Calculated properties

At the HSEsol level, orthorhombic BaCa2S3 [Immm] (remark: without LO-TO splitting) shows a highest Γ-point phonon frequency of 259 cm^-1.

According to r²SCAN+rVV10, TaRu2Cu [I-4m2] (on the lattice of TaRu2Pt) has a total magnetic moment per atom of 0.37 Bohr magnetons per atom.

At the DFT (PBEsol) level, hexagonal cadmium oxide [P63/m] (remark: without LO-TO splitting) shows a highest Γ-point phonon frequency of 538 cm^-1. As measured, CdO (rocksalt, Fm-3m) has a highest zone-centre phonon of 262 cm⁻¹ (infrared measurements).

According to TM, hexagonal HfMoB4 [P6/mmm] has an average volume per atom of 9.2 Å³/atom.

At the DFT (PBEsol) level, monoclinic Ag2Cu3 [C2/m] shows a polycrystalline longitudinal sound velocity of 4.336 km s⁻¹, a v_t (polycrystal) of 1.822 km s⁻¹ and a Debye characteristic temperature from elastic data of 257.3 K.

At the DFT (PBEsol) level, rhombohedral BaMg8As6 [R-3] (remark: doubtful) shows a static k value of 27.7.

At the DFT (r2SCAN) level, tetragonal Mg2Pt4Ag2B [I4/mmm] shows a calculated energy gap of 0.00 eV.

At the DFT (r2SCAN) level, monoclinic Na2Li2Zn2SeS3 [Cm] shows a mean clamped-ion dielectric constant of 4.494 and a direction-averaged n(0) of 2.120.